First-principles data

compound; space group; system; functional; remark; result; experiment
ordered Hf0.5Zr0.5N; P-6m2; Hf_Zr[0], cell size N_atoms = 36; DFT (PBEsol); -; DOS within ~0.4 eV of E_F 0.247 states/eV per atom; -
Ag; Fm-3m; (001) surface, 8.1 Å film; DFT (PBEsol); -; calculated E_g 0.0 eV; bulk Ag (Fm-3m): band gap 0 eV (a metal, no gap)
Hf5NbN6; C2/m; (100) surface, 14.2 Å film; DFT (LDA); -; vacuum work function 3.9 eV; -
V2MnFe; P4/mmm; -; DFT (PBE); -; "lattice parameter along the a axis 2.879 Å; lattice parameter c 5.718 Å"; -
ordered Hf0.75Ti0.25O2; P-43m; V_Hf[0], cell size N_atoms = 24; DFT (PBEsol); -; "cell spin magnetic moment 4 Bohr magnetons; highest spin magnetic moment among all atomic sites 0.460 Bohr magnetons"; -
ordered Ga0.2Al0.8As; Cm; Al_i[0], cell size N_atoms = 30; DFT (PBE); doubtful; "cell spin magnetic moment 0.334 Bohr magnetons; highest spin magnetic moment among all atomic sites 0.020 Bohr magnetons"; -
TiAl; -; (110) thin film, slab thickness ca. 10 Å, Miller indices {100} referred to the underlying cubic lattice; WC; -; DOS within ~0.2 eV of E_F 0.909 states/eV per atom; -
MgScGe2 (010); Amm2; t_film = 8.1 Å; DFT (PBE); -; DOS within ~0.2 eV of E_F 0.551 states/eV per atom; -
GeSi2; P1; Al_Ge (next to 1 Ge and 3 Si), on 1 of 8 sublattice sites; DFT (r2SCAN); doubtful: it includes the strain energy of another functional's geometry; energy of substitution 0.7 eV; -
tungstenite (WS2); P63/mmc; freestanding sheet, 2-layer-thick film; r²SCAN+rVV10; -; energy of cleavage 0.4 J/m2; -
Cd2MgSeTe2 (11-20); P3m1; t_film = 9.1 Å; DFT (PBE); -; "⟨d_NN⟩ 2.693 Å; film thickness measured between the outermost atomic centers 7.548 Å; minimum distance between any two atoms 2.527 Å"; -
rock-salt LiH; -; -; WC; -; calculated E_g 2.8 eV; -
FeNiB2 (110); Amm2; t_film = 4.1 Å; DFT (PBEsol); -; surface energy 2.3 J/m2; -
BaMg2Bi2; P-3m1; La_Ba, on 1 of 6 sublattice sites; DFT (PBE); -; "lattice parameter along the a axis 4.931 Å; lattice parameter c 8.159 Å; doped-site bond distance d_avg, averaged over the 6 nearest neighbours 3.434 Å; ΔV/V (per-atom volumes) -1.147 %"; -
Ag3Cd (0001); P63/mmc; t_film = 9.5 Å; DFT (PBE); -; calculated E_g 0.0 eV; -
ordered CoGe0.25Si0.75; R3; Al_Co (next to 6 Co, 1 Ge and 6 Si), on 1 of 16 sublattice sites; DFT (PBE); doubtful; "cell spin magnetic moment 0.376 Bohr magnetons; highest spin magnetic moment among all atomic sites 0.039 Bohr magnetons"; -